Calculated properties

optB88-vdW gives Sn$_2$HfGeN$_4$ (Cm, No. 8) an energy of mixing from SnGeN2 and SnHfN2 in the Ima2 structure of -1.727 meV/atom.

PBEsol gives a zinc substitutional on lithium (Zn$_{Li}$) in LiBiCl$_6$ (R-3, No. 148) (1 of 4 replaced) a substitution energy of 0.46 eV.

PBE+D3 gives the (110) surface of CsSrCl$_3$ (Cmcm, No. 63) (t$_{film}$ = 4.1 Å) an electron affinity of 1.62 eV.

LDA gives an atomically thin sheet of Pt$_3$Se$_4$Te$_2$ (P3m1, No. 156) (1 layer thick) (remark: doubtful: it includes the strain energy of another functional's geometry) an energy of formation of -0.35 eV/atom.

PBE predicts that the (100) surface of Pd2Ni3 (C2/m) (7.4 Å film) has a surface energy of 1.83 J/m2.

PBEsol gives the (11-20) surface of Al2NP (P3m1) (5.2 Å film) an electron affinity of 4.01 eV.

r2SCAN gives ordered Rb$_{0.5}$Na$_{0.5}$F (R-3m, No. 166) a calculated widest gap near the Fermi level of 6.609 eV and a calculated gap between filled and empty levels of 6.609 eV.

PW91 gives HfSi$_4$C$_5$ (I-4, No. 82) a calculated widest gap near the Fermi level of 1.816 eV and a calculated gap between filled and empty levels of 1.816 eV.

MACE-MPA-0 (machine-learned potential) predicts that KNaPd$_4$O$_6$ (R3m, No. 160) has a bulk modulus of 46 GPa.

When SnO2 (P42/mnm) is measured, the band gap is 3.3 eV (powder, diffuse-reflectance absorption edge). GLLB-SC gives rutile SnO$_2$ a calculated widest gap near the Fermi level of 2.594 eV and a calculated gap between filled and empty levels of 2.594 eV.

SevenNet-0 (machine-learned potential) predicts that the (110) surface of CoNiSi$_2$ (P4/mmm, No. 123) (t$_{film}$ = 7.8 Å) has a surface energy of 0.40 J/m2.

PBE+D3(BJ) predicts that an atomically thin sheet of ordered Mg$_{0.5}$Zn$_{0.5}$I$_2$ (P2/m, No. 10) (2 monolayers) has an electron affinity of 4.17 eV.

LDA gives a (110)-oriented slab of CsI (roughly 11 Å in thickness, outermost Cs sites occupied by Rb) an ionization energy of 5.50 eV.

PBEsol predicts that CoCdSb$_4$ (P2$_1$/c, No. 14) has a density of states within about 0.4 eV of the Fermi level of 0.658 states/eV per atom.

LDA predicts that the (100) surface of In5P4As (I-4m2) (4.2 Å film) (remark: doubtful: it includes the strain energy of another functional's geometry) has a surface energy of 0.61 J/m2.

rigid-ion Morse (force field) predicts that the (100) surface of bridgmanite (MgSiO3) (Pnma) (4.9 Å film) has a surface energy of 1.69 J/m2.

PBEsol predicts that the (100) surface of FeB-type HfSi (Pnma) (13.6 Å film) has a surface energy of 2.70 J/m2.

SevenNet-0 (machine-learned potential) predicts that YInGeMoS8 (I-4m2) has an energy of formation of -0.57 eV/atom.

PBE gives the (100) surface of WTaO$_4$ (P-42$_1$m, No. 113) (t$_{film}$ = 5.0 Å) a density of states within about 0.2 eV of the Fermi level of 0.415 states/eV per atom.

PET-MAD-S 1.6 (machine-learned potential) gives a neutral vacant aluminum site (Va$_{Al}$) in Nb$_2$AlC MAX phase (P6$_3$/mmc, No. 194) (vs. pure elements, 32 atoms/cell) a defect formation energy of 3.14 eV.

HSE03 gives an atomically thin sheet of ordered In$_{0.5}$Ga$_{0.5}$Te (P6$_3$mc, No. 186) (1 layer thick) (remark: doubtful) an electron affinity of 3.69 eV.

PET-OMat-S (machine-learned potential) gives the (0001) surface of hcp Li (P6$_3$/mmc, No. 194) (t$_{film}$ = 10.0 Å) a surface energy of 0.45 J/m2.

vdW-DF2 predicts that the (001) surface of CoNiAl2 (P21) (9.1 Å film) has a density of states within about 0.2 eV of the Fermi level of 0.609 states/eV per atom.

PET-OMat-S+D3(BJ) (machine-learned potential) predicts that chalcopyrite ZnSiAs$_2$ has a volume of 21.4 Å³/atom.